DFT results

r2SCAN predicts that a (10-14) slab of Cu4BaAs2 (space group No. 166) has a work function Φ of 3.49 eV.
GW (G0W0 from r2SCAN) gives Ca3SrO4 (space group No. 221) a theoretical energy band gap of 6.10 eV.
r2SCAN+rVV10 gives KNaMg2Cl6 (space group R3) a theoretical energy band gap of 5.69 eV.
r2SCAN+rVV10 predicts that TiLi4S4 (space group No. 121) has a mean atomic volume of 20.1 Å³ per atom.
PBE gives antiperovskite CdNi3N an E_form of -0.06 eV/atom.
optB86b-vdW predicts that zinc hexathiohypodiphosphate (space group No. 12) has a mean atomic volume of 19.8 Å³ per atom.
r2SCAN+rVV10 gives Au2Ti3C2 (space group No. 166) a mean atomic volume of 13.3 Å³ per atom.
r2SCAN predicts that AlCuMg (space group No. 74) has a mean atomic volume of 15.5 Å³ per atom.
r2SCAN predicts that GaZrSi2 (space group No. 63) (non-spin-polarized) has a mass density of 4.97 g/cm^3, an atomization energy per atom of 4.85 eV/atom and a N(EF) of 0.309 per eV per atom.
a learned potential, on a structure that the potential relaxed and DFT didn't gives Sm3Sc3Pd2Cu (space group P-62m) a MLIP-relaxed volume (no DFT relaxation) of 23.06 Å³ per atom, a formation energy from a machine-learning potential on its own relaxed structure without DFT relaxation of -0.434 eV/atom and a MLIP energy above competing phases (MLIP-relaxed structure, no DFT relaxation) of 45 meV per atom.
r2SCAN gives ThLa3PO5 (space group No. 156) a mass density of 6.99 g/cm^3 and an atomization energy per atom of 6.93 eV/atom.
PBEsol predicts that HfO2: monoclinic HfO2 with 1 Al added, and 1 Hf and 2 O removed, in charge state +1, structure 2bbab8 has an energy referenced to the starting point of -0.29 eV.
PBE predicts that BaRu2Si2 (space group I4/mmm) has a mass density of 6.32 g/cm^3, a signed distance to the hull of all other phases (positive above) of 29 meV per atom, an atomization energy per atom of 5.51 eV/atom and a N(EF) of 0.36 per eV per atom.
r2SCAN gives tantalum-doped MoS2 containing 25 mol% WS2, with a dopant concentration of 10^18.5 cm⁻³, after growth in 10^−4 bar of hydrogen at 800 °C and anion share 0.6 followed by annealing at 675 °C (remark: hydrogen from H2 or its compound with the anion, whichever gives it the lower chemical potential; in holes, at the solubility limit) a log₁₀(doping limit/cm⁻³) of 20.66.
r2SCAN+rVV10 gives dithallium oxide (space group No. 164) a mean atomic volume of 22.8 Å³ per atom. Experiment gives Tl2O (R-3m) a volume of 22.51 Å³/atom (diffraction).
PBE gives In2Ru (space group No. 225) a magnetization M of 0.00 Bohr magnetons per atom.